Simulation summary

CrB-type ScSi; r²SCAN; E<sub>form</sub> -0.87 eV/atom
zirconium sulfide (ZrS<sub>3</sub>) [P2<sub>1</sub>/m, no. 11]; r2SCAN+rVV10; computed band gap 1.44 eV [observed: optical gap 2.17 eV (monoclinic, single crystal, optical transmission)]
rutile-type OsO<sub>2</sub>; PBE0; volume 10.7 Å^3/atom [observed: volume 10.75 Å³/atom (diffraction)]
barium terbium niobium oxide (Ba<sub>2</sub>TbNbO<sub>6</sub>) [I4/m, no. 87]; revPBE; ε(0) 67.2 [observed: Ba(Tb0.5Nb0.5)O3 (alloy, perovskite): static permittivity 39 (ceramic, at microwave frequencies)]
diamond (C); optB86b-vdW; volume 5.7 Å^3/atom [observed: volume 5.67 Å³/atom (283 K, diffraction)]
molybdenum sulfide (Mo<sub>2</sub>S<sub>3</sub>) [P2<sub>1</sub>/m, no. 11]; HSE; Mo spin magnetic moment m<sub>s</sub> 0.17 μB
Na<sub>2</sub>Ti<sub>2</sub>As<sub>2</sub>O [I4/mmm, no. 139]; r2SCAN+D4; volume 17.8 Å^3/atom
indium arsenide (InAs); PET-OMATPES (a learned potential that was trained on r2SCAN), at its own relaxed structure and not DFT's; E<sub>form</sub> -0.39 eV/atom [observed: formation enthalpy -58.6 kJ/mol (298 K)]
LaAl [Cmcm]; r2SCAN+D3; lattice parameter a 9.422 Å; unit-cell edge length b 7.747 Å; lattice constant c 5.708 Å
langbeinite-type Tl<sub>2</sub>Cd<sub>2</sub>(SO<sub>4</sub>)<sub>3</sub>; r2SCANh; lattice parameter a 10.399 Å [observed: a = 10.385 Å (langbeinite)]
B2 ZrRu [Pm-3m]; revTPSS; lattice parameter a 3.242 Å [observed: a = 3.25 Å (CsCl type)]
ZnB₁₂O₁₄(OH)₁₀ [No. 14]; revPBE; computed E<sub>g</sub> (direct) 5.80 eV
A15 Cr<sub>3</sub>Si; HSE06+D3; volume 13.8 Å^3/atom [observed: volume 11.81 Å³/atom (diffraction)]
Li<sub>2</sub>Mo<sub>2</sub>O<sub>5</sub>(SeO<sub>3</sub>)<sub>2</sub> [Pmn2<sub>1</sub>, no. 31], geometry: r2SCAN; HSE; computed E<sub>g</sub> (direct) 3.74 eV
α-BiB<sub>3</sub>O<sub>6</sub> [C2, no. 5]; vdW-DF3-opt2; shear modulus (isotropic average) 31.4 GPa; Young's modulus (isotropic average) 77.1 GPa; polycrystalline Poisson's ratio ν 0.227; elastic stiffness coefficient c<sub>11</sub> 224 GPa; elastic stiffness coefficient c<sub>12</sub> 63.1 GPa; elastic stiffness coefficient c<sub>13</sub> 67.5 GPa
TiOCl [Pmmn, no. 59]; vdW-DF3-opt2; lattice parameter a 3.229 Å; unit-cell edge length b 3.992 Å; lattice constant c 7.442 Å [observed: a = 3.361, b = 3.786, c = 8.045 Å (diffraction, on the paper's own axes)]
spinel ZnCr<sub>2</sub>S<sub>4</sub>; rVV10; lattice parameter a 10.061 Å [observed: a = 9.983 Å (cubic spinel, powder, 300 K, X-ray diffraction)]
hcp Zn [P6<sub>3</sub>/mmc, no. 194]; BLYP (remark: it relaxed far from the starting structure; without LO-TO splitting); highest-frequency Γ mode without LO–TO splitting 69 cm-1 [observed: highest zone-centre phonon 4.57 THz (hcp, 80 K, Γ3+ mode)]
strontium magnesium fluoride (SrMgF<sub>4</sub>) [P2<sub>1</sub>, no. 4]; LDA; E<sub>form</sub> -3.97 eV/atom
hcp Tb; revPBE; volume 33.6 Å^3/atom [observed: volume 32.13 Å³/atom (diffraction)]
SiI4 [Pa-3]; HSEsol; lattice parameter a 12.077 Å [observed: a = 12.01 Å (cubic)]
tantalum chloride (TaCl<sub>4</sub>) [C2/m, no. 12]; B3LYP; computed E<sub>g</sub> (direct) 2.73 eV
HfGeO4 [I41/a]; r2SCAN+rVV10; shear modulus (isotropic average) 106 GPa; Young's modulus (isotropic average) 278 GPa; polycrystalline Poisson's ratio ν 0.310; elastic stiffness coefficient c<sub>11</sub> 450 GPa; elastic stiffness coefficient c<sub>12</sub> 186 GPa; elastic stiffness coefficient c<sub>13</sub> 148 GPa
gadolinium silicide (GdSi) [Pnma, no. 62]; vdW-DF3-opt2; lattice parameter a 7.983 Å; unit-cell edge length b 3.848 Å; lattice constant c 5.734 Å [observed: a = 7.973, b = 3.858, c = 5.753 Å (diffraction, on the paper's own axes)]
Zn<sub>2</sub>P<sub>2</sub>S<sub>6</sub> [C2/m, no. 12]; GGA-PBE; lattice parameter a 6.012 Å; unit-cell edge length b 10.415 Å; lattice constant c 7.762 Å; unit cell parameter beta 105.15 degrees [observed: a = 5.958, b = 10.325, c = 6.765 Å (monoclinic layered, single crystal, single-crystal XRD, on the paper's own axes)]
beta-SrCN2 [R-3m], on the r2SCAN structure; G0W0 from r2SCAN; computed E<sub>g</sub> (direct) 6.49 eV
1T-CrTe<sub>2</sub>; PBE0; E<sub>form</sub> -0.34 eV/atom
Be3Al2Si6O18 [P6/mcc]; r²SCAN; ε(0) 5.3 [observed: static permittivity 6.31 (beryl, at about 100 Hz, electrostatic force method)]
LaRh [Cmcm]; r2SCAN+rVV10; E<sub>form</sub> -0.74 eV/atom [observed: formation enthalpy -113 kJ/mol, or -0.584 eV/atom (298 K, high temperature calorimetry)]
alpha-GeSe; PBE0; high-frequency dielectric constant 11.2
demicheleite-(I) (BiSI); GGA-PBE (remark: it relaxed far from the starting structure); volume 35.1 Å^3/atom [observed: volume 29.62 Å³/atom (diffraction)]
calcite CaCO3 [R-3c]; BEEF-vdW; volume 12.9 Å^3/atom [observed: volume 12.26 Å³/atom (diffraction)]